DFT results

Formula; Symmetry; System; Method; Remark; Result; measured
CdSiO3; P2_1/c, #14; under uniaxial strain of +2% in the [010] direction; HSEsol; doubtful; hole eff. mass (directional harmonic avg.) 2.915 m_e; -
VSi2C3; Cmc2_1, #36; Cmc21 configuration, 33% heteroatomic pairs; optB86b-vdW; -; DOS near E_F (about ±0.4 eV) 0.310 states/eV per atom; -
Ni3PdTe8; C2/m; -; DFT (PBEsol); -; "crystal density 8.077 g/cc; avg. NN distance r_NN 2.579 Å; lattice parameter a 10.23 Å; unit-cell edge length b 7.771 Å; cell parameter along the c axis 8.458 Å; lattice angle β of the conventional cell 127.1 °"; -
Ga4AuPt3Sr2; P-4m2, #115; -1% (001) biaxial strain; optB86b-vdW; -; DOS near E_F (about ±0.2 eV) 0.500 states/eV per atom; -
Sc3Ru2Ga; P4/mmm; -2% biaxial strain in the (001) plane; r2SCAN meta-GGA; -; average volume per atom 16.8 Å³ per atom; -
rock-salt ScSe; Fm-3m, #225; ε_biax = -4.5% in the (111) plane, all other strains zero; DFT (PBEsol); -; "DOS near E_F (about ±0.2 eV) 0.508 states/eV per atom; mean magnitude of the group velocity on the Fermi surface 7.299 10⁵ m/s; energy relative to the unstrained structure 54.87 meV atom⁻¹; mean in-plane stress σ_∥ (positive = tensile) -10.96 GPa"; -
RbIBr; Cm; on the lattice of CsIBr; HSE06 hybrid DFT; -; theoretical minimum direct energy gap 2.134 eV; -
Fe13Ge3; Pm-3m, #221; under uniaxial strain of -1.5% in the [111] direction; DFT (PBEsol); -; net magnetization 1.51 μB per atom; -
CuPS3; C2/m, #12; C2/m configuration, 57% heteroatomic pairs; PET-MAD-S 1.6 (machine-learned potential); -; average volume per atom 21.0 Å³ per atom; -
Ga3AgSr; I4mm, #107; -; PBEsol+SOC; -; DOS near E_F (about ±0.2 eV) 0.341 states/eV per atom; -
LaAu2Cd2; I4/mmm; -; r2SCAN meta-GGA; -; average volume per atom 23.5 Å³ per atom; -
LuAgOSe; P4/nmm; -; SevenNet-l3i5 (machine-learned potential); -; average volume per atom 18.0 Å³ per atom; -
CuCrV2; P4/mmm, #123; -; PET-OMat-S (machine-learned potential); -; "elastic tensor component C44 97.58 GPa; Poisson's ratio (Hill) 0.340; longitudinal sound velocity v_l (polycrystalline) 6.263 km s⁻¹; polycrystalline transverse sound velocity 3.083 km s⁻¹; Debye characteristic temperature from elastic data 443.2 K"; -
Al3CuCo3; R3m, #160; under uniaxial strain of +1.5% in the [0001] direction; HSE06 hybrid DFT; -; "DOS near E_F (about ±0.2 eV) 0.332 states/eV per atom; spin polarisation of the electronic states near the Fermi level -28.95 %; highest spin magnetic moment among all atomic sites 2.077 Bohr magnetons"; -
Ge3Si3C2; Pmm2, #25; under uniaxial strain of -3.6% in the [001] direction; DFT-LDA; -; "power reflection coefficient at 589 nm 37.83 %; refractive index at 589 nm 4.099; extinction coefficient k at 589 nm 0.609; refractive index at 193 nm 1.228; extinction coefficient k at 193 nm 2.867"; -
CuTlSe; P4/nmm, #129; -; DFT-LDA; without LO-TO splitting; highest optical phonon frequency at Γ 173 cm-1; -
Cr2TiTe2Se2; Cm; -; PBEsol+DMFT; -; "max. long-lived d moment (PM state) 3.677 Bohr magnetons; largest instantaneous d-shell moment m_inst 3.854 Bohr magnetons"; -
ilmenite-type MgGeO3; R-3; -; PET-OMAD-S (machine-learned potential); -; average volume per atom 9.8 Å³ per atom; volume 9.67 Å³/atom (diffraction)
NbSnS3Se; P3m1; -; r²SCAN+rVV10; -; "crystal density 4.886 g/cc; avg. NN distance r_NN 2.543 Å; lattice parameter a 3.557 Å; cell parameter along the c axis 12.00 Å; ⟨d_NN⟩ (Sn site, 6-fold coordination) 2.545 Å"; -
Cd4STe3; P-43m, #215; -; DFT (PBEsol); -; hole eff. mass (directional harmonic avg.) 0.137 m_e; -
BeMgSi2As4; I-4, #82; -3% (001) biaxial strain; mBEEF; -; conduction-band effective mass 0.34 m_e; -
BiPu4As3; Pm-3m, #221; -; r2SCAN meta-GGA; -; net magnetization 2.50 μB per atom; -
RhAuSe2; P6_3/mmc, #194; -; LAK; -; heat of formation -0.46 eV atom⁻¹; -
Ti3Ge2SiN8; R3m; -; DFT (PBEsol); -; heat of formation -0.93 eV atom⁻¹; -